DFT results

Within DFT (r2SCAN), Ta2Tl2O7 in Imma is found to have a volume per atom of 13.7 Å3/atom.

Within r2SCAN+U, FeMg2Li3O6 in C2/m (element: O) is found to have a surface V_O formation energy of 1.12 eV.

TiB3O6 in C2/m was studied in DFT (r2SCAN), where its volume per atom equals 12.3 Å3/atom.

Within DFT (r2SCAN), Be4GeAs4 in P-43m is found to have a volume per atom of 17.2 Å3/atom.

Within DFT (r2SCAN), Ir7Y3Si4 in C2/m is found to have a volume per atom of 16.2 Å3/atom.

the (310) CrY2O6 surface in C2/c was studied in PET-MAD, where its non-dissociative CH4 adsorption energy for structures optimised and evaluated with a machine-learning interatomic potential equals -0.32 eV.

Within r2SCAN+rVV10, In13GdSe21 in P3 is found to have a calculated band-gap energy of 0.91 eV.

Within DFT (r2SCAN), BiAl2As in I-42d is found to have a clamped-ion permittivity ε∞ computed with the r2SCAN functional of 11.08.

CeB4 in P4/mbm was studied in DFT (PBEsol), where its rigidity modulus equals 176 GPa and its Young's modulus E equals 404 GPa.

Within r2SCAN+rVV10, with faces that a learned potential relaxed and DFT didn't, Cu2SrGeSe4 in P3_121 (face: (1 0 0)) is found to have a nanoparticle formation energy ΔEf at a size of 5 nm, using slab models relaxed only with a machine-learned interatomic potential of -0.691 eV/atom.

Within hybrid DFT (HSE06), Mg2SiO4 in Imma is found to have a volume per atom of 9.6 Å3/atom. Experiment gives Mg2SiO4 (Pnma) a volume of 10.34 Å³/atom (diffraction).

Within r2SCAN+rVV10, the (10-10) V2Nb3Ge3C surface in P6_3/mcm is found to have an electron work function of 4.86 eV.